{"compound": "orthorhombic ordered Sn0.5Ge0.5O2", "space_group": "Cmmm", "method": "r2SCAN0", "calculated largest gap near EF [eV]": 3.603, "calculated energy of the lowest unoccupied state relative to the highest occupied state [eV]": 3.603}
{"compound": "PbFCl-type CaFBr", "space_group": "P4/nmm", "method": "HSE06@PBE", "calculated largest gap near EF [eV]": 6.540, "calculated energy of the lowest unoccupied state relative to the highest occupied state [eV]": 6.540}
{"compound": "hexagonal LaAgO2", "space_group": "P6_3/mmc", "system": "neutral La_Ag, 32-atom cell", "method": "r2SCAN+D4", "calculated largest gap near EF [eV]": 2.399, "calculated energy of the lowest unoccupied state relative to the highest occupied state [eV]": 0.000}
{"compound": "monoclinic ordered In0.4Al0.6P", "space_group": "Cm", "method": "HSE06@PBE", "calculated largest gap near EF [eV]": 1.988, "calculated energy of the lowest unoccupied state relative to the highest occupied state [eV]": 1.988}
{"compound": "monoclinic LaBr2Cl", "space_group": "Pm", "method": "PBEsol0", "calculated largest gap near EF [eV]": 5.498, "calculated energy of the lowest unoccupied state relative to the highest occupied state [eV]": 5.498}
{"compound": "rhombohedral In2O3 (indium oxide)", "space_group": "R3m", "method": "r2SCANh+D4", "calculated largest gap near EF [eV]": 1.873, "calculated energy of the lowest unoccupied state relative to the highest occupied state [eV]": 1.873, "observed": "In2O3 (Ia-3): band gap = 2.8 eV (indirect)"}
{"compound": "tetragonal ordered Hf0.5Zr0.5O2", "space_group": "P-4m2", "system": "neutral V_Hf, 24-atom cell", "method": "HSE06@PBE", "calculated largest gap near EF [eV]": 3.161, "calculated energy of the lowest unoccupied state relative to the highest occupied state [eV]": 1.501, "total spin magnetic moment of the cell [μB]": 4, "maximum local spin moment [μB]": 0.411}
{"compound": "monoclinic Sb2SSeI2", "space_group": "P2_1/m", "system": "Te_I (site 1 of 2), 25% Te", "method": "PBE+D3(BJ)", "calculated largest gap near EF [eV]": 1.018, "calculated energy of the lowest unoccupied state relative to the highest occupied state [eV]": 0.000}
{"compound": "Zn2SSe", "space_group": "P3m1", "system": "As substituting for Se, under +3% of biaxial strain in the (0001) plane, 16.7% As", "method": "B3LYP", "calculated largest gap near EF [eV]": 1.939, "calculated energy of the lowest unoccupied state relative to the highest occupied state [eV]": 0.000}
{"compound": "monoclinic InGa2AlO6", "space_group": "Cm", "system": "Cd_Ga (site 1 of 2), 1 in 6", "method": "HSE03", "calculated largest gap near EF [eV]": 3.000, "calculated energy of the lowest unoccupied state relative to the highest occupied state [eV]": 0.000, "total spin magnetic moment of the cell [μB]": 1, "maximum local spin moment [μB]": 0.265}
{"compound": "beta-silicon nitride", "system": "neutral V_N (site 2 of 2), 28-atom cell", "method": "PW91", "calculated largest gap near EF [eV]": 2.208, "calculated energy of the lowest unoccupied state relative to the highest occupied state [eV]": 0.000, "observed": "undoped Si3N4 (cubic spinel, Fd-3m): band gap = 4.8 eV (powder, soft X-ray absorption and emission spectroscopy)"}
{"compound": "tetragonal Ba2AlTaO6 (barium aluminum tantalate)", "space_group": "P4/mmm", "method": "r2SCAN+D3(BJ)", "calculated largest gap near EF [eV]": 1.322, "calculated energy of the lowest unoccupied state relative to the highest occupied state [eV]": 1.322}
{"compound": "trigonal ordered InSe0.75S0.25", "space_group": "P3m1", "system": "neutral S_Se (site 3 of 3), 32-atom cell", "method": "DFT (LDA)", "calculated largest gap near EF [eV]": 0.242, "calculated energy of the lowest unoccupied state relative to the highest occupied state [eV]": 0.242}
{"compound": "B20 ruthenium monosilicide", "method": "PW91", "calculated largest gap near EF [eV]": 0.234, "calculated energy of the lowest unoccupied state relative to the highest occupied state [eV]": 0.234, "observed": "band gap = 0.31 eV (activated resistivity)"}
{"compound": "trigonal Mg3SSe2", "space_group": "P-3m1", "system": "Al_Mg (next to 6 Se), 8.33% Al", "method": "DFT-PBEsol", "calculated largest gap near EF [eV]": 0.784, "calculated energy of the lowest unoccupied state relative to the highest occupied state [eV]": 0.000}
{"compound": "hexagonal BaAlBO3F2", "space_group": "P-62c", "system": "neutral V_Ba, 48-atom cell", "method": "DFT-r2SCAN", "calculated largest gap near EF [eV]": 7.132, "calculated energy of the lowest unoccupied state relative to the highest occupied state [eV]": 0.000, "observed": "undoped BaAlBO3F2 (P-62c): optical gap = 7.52 eV (UV absorption edge)"}
{"compound": "trigonal Sc2AlN3", "space_group": "P-3m1", "method": "DFT-HSE06", "calculated largest gap near EF [eV]": 1.440, "calculated energy of the lowest unoccupied state relative to the highest occupied state [eV]": 1.440}
{"compound": "cristobalite-type boron arsenate", "system": "neutral As_B, 30-atom cell", "method": "DFT (LDA)", "calculated largest gap near EF [eV]": 2.864, "calculated energy of the lowest unoccupied state relative to the highest occupied state [eV]": 2.864}
{"compound": "cubic ordered Sn0.25Si0.75C", "space_group": "P-43m", "system": "neutral V_Si, 32-atom cell", "method": "DFT-PBEsol", "calculated largest gap near EF [eV]": 1.236, "calculated energy of the lowest unoccupied state relative to the highest occupied state [eV]": 0.057}
{"compound": "orthorhombic LaYHf2O7", "space_group": "Imma", "system": "neutral Hf_La, 44-atom cell", "method": "DFT-PBE", "calculated largest gap near EF [eV]": 2.975, "calculated energy of the lowest unoccupied state relative to the highest occupied state [eV]": 0.000}
{"compound": "trigonal Ga2AlN3", "space_group": "P3m1", "system": "O_N (next to 4 Ga), 16.7% O", "method": "RPBE", "calculated largest gap near EF [eV]": 0.621, "calculated energy of the lowest unoccupied state relative to the highest occupied state [eV]": 0.000, "observed": "Ga2AlN3 (alloy, P63mc): band gap = 4.09 eV (film, photoluminescence peak)"}
{"compound": "trigonal ordered SnS1.5Se0.5", "space_group": "P3m1", "system": "As_S (site 2 of 3), under +1% of biaxial strain in the (0001) plane, 1 in 12", "method": "revPBE+D3(BJ)", "calculated largest gap near EF [eV]": 0.276, "calculated energy of the lowest unoccupied state relative to the highest occupied state [eV]": 0.000}
{"compound": "tetragonal InGa2P3", "space_group": "I-4m2", "system": "neutral H_i, 30-atom cell", "method": "DFT-PBEsol", "remark": "doubtful: the moment doesn't fit the electron count, so bands are partly filled on this k-mesh", "calculated largest gap near EF [eV]": 1.084, "calculated energy of the lowest unoccupied state relative to the highest occupied state [eV]": 0.000}
{"compound": "MgGeN2", "space_group": "R-3m", "system": "C substituting for N, 1 in 14", "method": "DFT-PBEsol", "calculated largest gap near EF [eV]": 1.795, "observed": "MgGeN2 (Pna21): band gap = 4.28 eV (film, optical transmittance)"}